rhombohedral KNbO3 (space group R3m) | revPBE | volume 13.9 Å3/atom; vs experiment: KNbO3 (P4mm): volume 12.98 Å³/atom (diffraction)
CsO (space group Immm), at 1 GPa | DFT (LDA) | volume 23.0 Å3/atom; vs experiment: CsO (Immm) at ambient pressure: volume 26.11 Å³/atom (diffraction)
ScInGa₂S₆ (space group P3̄m1) | SevenNet-l3i5 (machine-learned potential) | volume 21.4 Å3/atom
CdS (space group P63mc), at 1 GPa | Stillinger-Weber (force field) | volume 24.4 Å3/atom; vs experiment: CdS (F-43m) at ambient pressure: volume 24.81 Å³/atom (diffraction)
In (space group I4₁/amd) | DFT (LDA) | volume 25.5 Å3/atom; vs experiment: In (I4/mmm): volume 26.14 Å³/atom (diffraction)
Cu₃Ag₃Sn₂ (space group P4mm), at 2.5 GPa | DFT-PBE | volume 16.9 Å3/atom
W₄GeSi₇ (space group Pm) | PET-OMat-S (machine-learned potential) | volume 13.9 Å3/atom
Hf3Si3N8 (space group R3) | PET-OMat-S (machine-learned potential) | volume 11.9 Å3/atom
Au₃Cd₂ (space group P3̄m1) | DFT-PBEsol | volume 20.1 Å3/atom
WN₂ (space group P6̄m2) | DFT-PBE | volume 9.7 Å3/atom; vs experiment: WN2 (R-3m): volume 13.18 Å³/atom (diffraction)
Ge11C (space group P3m1) | PET-OMat-S (machine-learned potential) | volume 22.0 Å3/atom
BaRbFe₄As₄ (space group Cmmm) | SevenNet-l3i5 (machine-learned potential) | volume 20.3 Å3/atom